rhombohedral ordered In0.25Al0.75Sb0.75As0.25 in R3m by PET-OMat-S (machine-learned potential) -> VRH shear modulus G 25.47 GPa, aggregate Young's modulus Y (VRH) 64.87 GPa, elastic stiffness c11 83.75 GPa, elastic stiffness c12 29.97 GPa, elastic stiffness c13 26.39 GPa, elastic stiffness c33 96.64 GPa
trigonal Zn3Cd3SeTe5 in P3m1, at 1 GPa by HSE06 -> cell volume per atom 30 A^3/atom
wurtzite indium(III) arsenide in P63mc by SCAN0 -> cell volume per atom 28 A^3/atom [lab value: InAs (F-43m): volume = 27.79 Å³/atom (diffraction)]
ScPt2Zn in I4/mmm by HSE06 (remark: without LO-TO splitting) -> highest-frequency Γ mode without LO–TO splitting 273 cm^-1
orthorhombic AgGeNO in Pmc21 by DD-RSH-CAM -> computed E_g 2.8 eV
tetragonal ZnCuIrZr in I-4m2 by PET-OMat-S (machine-learned potential) -> min. optical phonon freq. at Γ (imag. as negative) 122.3 cm^-1
rhombohedral CSi7 in R3 by vdW-DF-cx -> computed E_g 0.0 eV
orthorhombic InAgSeS in I212121 by HISS -> cell volume per atom 26 A^3/atom
In2GeO in I-42d by PBEsol -> B_0 68 GPa
tetragonal ZnTl2F4 in I4/mmm by HSEsol -> cell volume per atom 16 A^3/atom
Pb2CdSn3Se6 in C2/m by PBEsol -> min. optical phonon freq. at Γ (imag. as negative) 24.09 cm^-1
LaY3Ag4Te8 in P1 by HSE06 -> computed E_g 1.3 eV
trigonal YCa2S3 in P-3m1, +3% uniaxial strain along [0001], other dimensions held by PET-OMat-S (machine-learned potential) -> energy relative to the unstrained structure 6.940 meV per atom, σ (uniaxial, tension positive) 3.215 GPa
MoP in P-6m2 by r2SCAN+rVV10 -> bulk resistivity × MFP, basal plane 13.16 10⁻¹⁶ Ω m², ρ_0 × λ (∥ c) 9.145 10⁻¹⁶ Ω m²
orthorhombic RuNbVTa in Imma by LDA -> electronic density of states near the Fermi level (within about 0.4 eV) 0.676 states/eV per atom
rhombohedral InZr2N in R-3m by PBEsol -> cell volume per atom 17 A^3/atom
TiNbAl2 in Fm-3m by LDA -> cell volume per atom 16 A^3/atom
monoclinic ScSO in Cm by PBEsol -> average high-frequency dielectric constant 7.357, direction-averaged n(0) 2.712
tetragonal Cu8PtNi in P4/m, +1.6% biaxial strain in the (001) plane by PBEsol -> min. optical phonon freq. at Γ (imag. as negative) 111.4 cm^-1
LaIrCu in P-6m2 by PET-OMat-S (machine-learned potential) -> B_0 93 GPa
orthorhombic Al4PtRh3 in Pmmm by HSE12 (remark: without LO-TO splitting) -> highest-frequency Γ mode without LO–TO splitting 340 cm^-1
triclinic In2Zn2MgSe6 in P1, +2% biaxial strain in the (100) plane by PBEsol -> energy relative to the unstrained structure 4.208 meV per atom, mean in-plane stress σ_∥ (positive = tensile) 1.286 GPa
trigonal WZrS3Se in P3m1 by optB88-vdW -> min. optical phonon freq. at Γ (imag. as negative) 30.26 cm^-1
ScAl3N4 in Amm2, -2.4% uniaxial strain along [010], other dimensions held by mBJ -> computed E_g 4.1 eV